DFT results

crystal & symmetry & method & remark & result & lab value \\
\hline
LaN & F-43m & MS2 & - & volume per atom 21.6 Å3/atom & LaN (Fm-3m): volume 18.30 Å³/atom (diffraction) \\
Ru2CuAl9 & #164 & PET-OMat-S (machine-learned potential) & - & C44 56.00 GPa; Hill-averaged Poisson ratio 0.306; polycrystalline longitudinal elastic wave velocity vl 6.425 km s⁻¹; speed of sound (shear waves, polycrystal) 3.399 km s⁻¹; θD^el 463.4 K & - \\
AgAuGa2Te4 & #1 & optB88-vdW & doubtful: it includes the strain energy of another functional's geometry & energy relative to the composition-weighted average of AuGaTe2 and AgGaTe2 in their P1 forms 10.26 meV per atom & - \\
CaAlAs & #139 & PET-OMAD-S (machine-learned potential) & - & volume per atom 20.8 Å3/atom & - \\
RbMgTeI & P3m1 & PBEsol & - & C13 13.90 GPa; C33 40.42 GPa; C44 6.63 GPa; Hill-averaged Poisson ratio 0.328; polycrystalline longitudinal elastic wave velocity vl 2.884 km s⁻¹; speed of sound (shear waves, polycrystal) 1.459 km s⁻¹ & - \\
TlO & #139 & optB88-vdW & - & calculated bandgap 0.00 eV & - \\
Al3Ni2 & Cmmm & HSE06 & - & electronic density of states near the Fermi level (within about 0.2 eV) 0.308 states/eV per atom & - \\
ZrTaNb2 & #225 & SCAN+rVV10 & - & calculated bandgap 0.00 eV & - \\